With AM05, we obtain for half-Heusler HfPdSn (F-43m) a calculated direct band gap of 1.29 eV. Calculations on KV4O10 (Cmcm) with PBE0 yield an atomic volume of 13.4 Å3/atom. Measurements on KV4O10 (Cmcm) find a volume of 13.26 Å³/atom (diffraction). Calculations on scheelite-type CaMoO<sub>4</sub> (I4<sub>1</sub>/a, No. 88) with revTPSS yield a lattice parameter a of 5.240 angstrom and a cell length c of 11.390 angstrom. In experiments on CaMoO4 (I41/a), a = 5.226, c = 11.43 Å (scheelite, 298 K, X-ray diffraction). With revPBE, we obtain for α-quartz-type GaAsO<sub>4</sub> (P3<sub>1</sub>21, No. 152) an atomic volume of 15.3 Å3/atom. When it is measured, the volume is 13.63 Å³/atom (293 K, diffraction). With vdW-DF-cx, we obtain for hcp Tm (remark: 4f moments left out) a total magnetic moment per atom of 0.00 μ_B/atom. As measured, it has a saturation moment per atom of 7.14 μB (low-temperature saturation magnetization). Calculations on α-Fe<sub>2</sub>O<sub>3</sub> with HSEsol yield a calculated direct band gap of 3.34 eV. When Fe2O3 (R-3c) is measured, the smallest direct gap is 2.58 eV (corundum, photoelectrochemical spectral response). Calculations on L12 TaRh<sub>3</sub> with r²SCAN yield a formation energy of -0.65 eV atom⁻¹. With PBE0, we obtain for α-Gd a lattice parameter a of 3.676 angstrom and a cell length c of 5.960 angstrom. When it is measured, a = 3.63, c = 5.78 Å (cph). With RPBE, we obtain for Ce<sub>7</sub>Ni<sub>3</sub> (P6<sub>3</sub>mc, No. 186) a C<sub>33</sub> of 61.3 GPa, a C<sub>44</sub> of 16.5 GPa and a C<sub>66</sub> of 16.3 GPa. With HSEsol, we obtain for La2S3 (Pnma) a lattice parameter a of 7.514 angstrom, a unit-cell parameter b of 4.118 angstrom and a cell length c of 15.709 angstrom. Experimentally, La2S3 (Pnma) has a = 7.66, b = 4.22, c = 15.95 Å (diffraction, on the paper's own axes). With vdW-DF3-opt2, we obtain for In(OH)<sub>3</sub> (R-3, No. 148) a formation energy of -1.34 eV atom⁻¹. Experimentally, In(OH)3 (cubic, Im-3) has a formation enthalpy of -916 kJ/mol. With B3LYP, we obtain for Cs<sub>2</sub>HfF<sub>6</sub> (P-3m1, No. 164) a highest Γ phonon frequency (with NAC) of 570 cm-1.